With DFT (PBE), we obtain for MgBaSe2 (R-3m, #166) (at 2 GPa) a dilatation ΔV/V of -3.989 %.

Calculations on PdRu3Li3O8 (R-3m, #166) with r2SCAN meta-GGA yield a magnetic moment of 0.20 μB/atom.

With r2SCAN meta-GGA, we obtain for a sheet of SnHf2S3Se3 (under an in-plane biaxial strain of +3%) a me* of 0.44 mₑ.

With DFT (PBE), we obtain for AlGa2Sb3 (I-4m2, #119) a bulk modulus B of 46 GPa.

In experiments on In0.5Ga0.5P (alloy, F-43m), the highest zone-centre phonon is 372 cm⁻¹ (infrared transmission). Calculations on ordered In0.5Ga0.5P (P3m1, #156) with MACE-MPA-0 (machine-learned potential) (remark: without LO-TO splitting) yield an ω_max(Γ) of 352 cm^-1.

With DFT (PBEsol), we obtain for Bi2HfSrSb4 (P4/mmm, #123) ((001)-plane biaxial strain: +3%) an average volume per atom of 27.8 A^3/atom.

With DFT (PBEsol), we obtain for ordered Al0.5In0.5As (P3m1, #156) a DOS within ~0.4 eV of EF of 0.221 states/eV per atom.

Calculations on AlInSe3 (C2/m, #12) with DFT (PBEsol) yield a ΔHf of -0.60 eV per atom.

Calculations on NbMoWO9 (P4mm, #99) with DFT (PBEsol) yield a ΔHf of -2.11 eV per atom.

Calculations on WTa2CN2 (Pm, #6) ((010)-plane biaxial strain: +2.4%) with PET-MAD-S 1.6 (machine-learned potential) yield an average volume per atom of 11.8 A^3/atom.

Experiment gives PbHfO3 (Pbam) a volume of 14.12 Å³/atom (diffraction). Calculations on PbHfO3 (lead hafnium oxide) (P4mm, #99) with revTPSS yield an average volume per atom of 14.1 A^3/atom.

With MACE-MPA-0 (machine-learned potential), we obtain for M'-YTaO4 (P2/c) (-0.75% biaxial strain in the (001) plane) a strain energy per atom of 0.985 meV per atom and a mean in-plane stress (negative in compression) of -1.681 GPa.